{"formula": "ordered Ba0.5Ca0.5HfO3", "sg": "No. 123", "case": "P = 3 GPa", "xc": "PBE", "volume [Å^3/atom]": 14.2}
{"formula": "LaSbTi2O6", "sg": "R3", "xc": "PBEsol", "remark": "doubtful", "volume [Å^3/atom]": 12.0}
{"formula": "CrSe", "sg": "No. 194", "xc": "BLYP", "volume [Å^3/atom]": 19.3, "observed": "volume = 17.69 Å³/atom (diffraction)"}
{"formula": "SiO2", "sg": "Ima2", "case": "+2% uniaxial strain along [100]", "xc": "PET-OMAD-S (machine-learned potential)", "volume [Å^3/atom]": 18.2, "observed": "unstrained SiO2 (P3221): volume = 12.54 Å³/atom (diffraction)"}
{"formula": "K3MnSn2O7", "sg": "No. 15", "xc": "PBE+U", "volume [Å^3/atom]": 19.6}
{"formula": "Zr2FeNi3", "sg": "No. 166", "xc": "EAM (force field)", "volume [Å^3/atom]": 13.5}
{"formula": "wurtzite InP", "sg": "No. 186", "xc": "PBE+D4", "volume [Å^3/atom]": 25.8, "observed": "InP (F-43m): volume = 25.03 Å³/atom (diffraction)"}
{"formula": "SnSi4Ge5", "sg": "I-4m2", "case": "-1% uniaxial strain along [001]", "xc": "PET-OMAD-S (machine-learned potential)", "volume [Å^3/atom]": 22.4}
{"formula": "AgInPBr", "sg": "P2/m", "case": "at 6 GPa", "xc": "r2SCAN", "volume [Å^3/atom]": 20.8}
{"formula": "Fe2Co3Pt", "sg": "No. 65", "case": "(001)-plane biaxial strain: -1%", "xc": "EAM (force field)", "volume [Å^3/atom]": 11.4}
{"formula": "HfN", "sg": "No. 194", "xc": "PET-OMAD-S (machine-learned potential)", "volume [Å^3/atom]": 11.3, "observed": "HfN (Fm-3m): volume = 11.53 Å³/atom (diffraction)"}
{"formula": "ordered NaMnP0.25As0.75", "sg": "No. 99", "case": "(100)-plane biaxial strain: +0.8%", "xc": "PBEsol", "volume [Å^3/atom]": 18.8}